We ran HSE06 on Zn$_4$STe$_3$ (space group P-43m, No. 215) and found that its cell volume per atom is 27 A^3/atom.
We ran r²SCAN on Mg2Y3Au2AgIn (space group Amm2) and found that its cell volume per atom is 23 A^3/atom.
We ran PBEsol on Cu$_2$Bi$_6$SiGeSe$_{14}$ (space group P3, No. 143) and found that its cell volume per atom is 25 A^3/atom.
We ran PET-OMat-S (machine-learned potential) on the hafnium zirconium niobium nitride Hf$_2$ZrNbN$_3$ (space group R3m, No. 160) and found that its cell volume per atom is 13 A^3/atom.
We ran PET-OMAD-S (machine-learned potential) on In$_7$AlHg$_2$Sb$_8$Te$_2$ (space group Pm, No. 6) and found that its cell volume per atom is 34 A^3/atom.
When CsKZn2SbP (space group C2/m) is calculated with PET-MAD-S 1.6 (machine-learned potential), the cell volume per atom is 30 A^3/atom.
We ran r2SCAN+D3(BJ) on the Zn-In-Ga-Mg compound Zn$_8$InGa$_3$Mg$_4$ (space group P-1, No. 2) and found that its cell volume per atom is 17 A^3/atom.
We ran PBEsol on the Co-Ni-Pt-Al compound Co$_4$NiPtAl$_6$ (space group C2/m, No. 12) and found that its cell volume per atom is 12 A^3/atom.
We ran PBEsol on the niobium indium aluminum carbide Nb$_4$InAlC$_2$ (space group Amm2, No. 38) and found that its cell volume per atom is 15 A^3/atom.
We ran PET-MAD-S 1.6 (machine-learned potential) on the rubidium strontium tin selenide Rb$_2$SrSn$_2$Se$_4$ (space group C2/m, No. 12) and found that its cell volume per atom is 33 A^3/atom.
We ran HSE06+D3 on ScSbSe$_2$Te (space group Cm, No. 8) and found that its cell volume per atom is 28 A^3/atom.
We ran PET-MAD-S 1.6+D3(BJ) (machine-learned potential) on the calcium tin sulfide CaSnS$_2$ (space group P4/mmm, No. 123) and found that its cell volume per atom is 24 A^3/atom.
When chromium diarsenide (space group C2/m, No. 12) is calculated with r²SCAN, the cell volume per atom is 15 A^3/atom.
We ran r²SCAN on the cobalt gallium tin germanide Co$_3$Ga$_2$SnGe (space group C2/c, No. 15) and found that its cell volume per atom is 14 A^3/atom.
We ran r2SCAN+rVV10 on the lithium barium zirconium sulfide Li$_2$Ba$_2$ZrS$_5$ (space group C2/m, No. 12) and found that its cell volume per atom is 23 A^3/atom.
We ran PBEsol on the Au-Cu-Li compound Au$_4$Cu$_2$Li$_3$ (space group C2/m, No. 12) and found that its cell volume per atom is 14 A^3/atom.
When GaAlS$_2$Se (space group Cm, No. 8) is calculated with r²SCAN, the cell volume per atom is 23 A^3/atom.
We ran r2SCAN+D3(BJ) on AuAgAsPO$_4$ (space group Pm, No. 6) and found that its cell volume per atom is 15 A^3/atom.
When Rh2Pt7 (space group P-31m) is calculated with PBEsol, the cell volume per atom is 15 A^3/atom.
We ran rSCAN on the yttrium silver sulfide YAgS$_2$ (space group P-42$_1$m, No. 113) and found that its cell volume per atom is 22 A^3/atom.
When the indium bismuth selenide InBi$_2$Se$_4$ (space group R-3m, No. 166) is calculated with LDA+SOC, the cell volume per atom is 26 A^3/atom.
We ran PBEsol on L10 NiCo (space group P4/mmm, No. 123) and found that its cell volume per atom is 10 A^3/atom.
We ran PET-OMAD-S (machine-learned potential) on the Ca-Pt-Zn compound CaPtZn$_3$ (space group Cmcm, No. 63) and found that its cell volume per atom is 18 A^3/atom.
When the Rh-Pt compound RhPt (space group I4$_1$/amd, No. 141) is calculated with PBEsol, the cell volume per atom is 14 A^3/atom.
When Sn$_9$Ge$_3$Si$_8$ (space group C2, No. 5) is calculated with PBEsol (remark: doubtful: it relaxed to a cell whose proportions differ from the given one's by over 8%), the cell volume per atom is 27 A^3/atom.
When the calcium zinc germanide Ca$_5$Zn$_4$Ge (space group P4/mmm, No. 123) is calculated with PET-OMat-S (machine-learned potential), the cell volume per atom is 25 A^3/atom.
When hexagonal tungstic oxide (space group P6/mmm, No. 191) is calculated with PET-MAD-S 1.6 (machine-learned potential), the cell volume per atom is 15 A^3/atom. When it is measured, the volume is 14.99 Å³/atom (diffraction).
We ran HSE06 on CsMgKTe2 (space group C2/m) and found that its cell volume per atom is 44 A^3/atom.
When the Nb-Fe-Al compound Nb$_2$Fe$_3$Al (space group P6$_3$/mmc, No. 194) is calculated with PET-OMat-S (machine-learned potential), the cell volume per atom is 14 A^3/atom.
When the Mg-Pd-Bi compound Mg$_2$PdBi (space group P4/mmm, No. 123) is calculated with PBEsol, the cell volume per atom is 21 A^3/atom.
We ran SevenNet-l3i5 (machine-learned potential) on Sr$_4$CaCdN$_2$Bi$_2$ (space group P4/mmm, No. 123) and found that its cell volume per atom is 27 A^3/atom.
We ran PET-OMat-S (machine-learned potential) on the hafnium aluminum arsenide Hf$_6$AlAs$_2$ (space group P-62m, No. 189) and found that its cell volume per atom is 20 A^3/atom.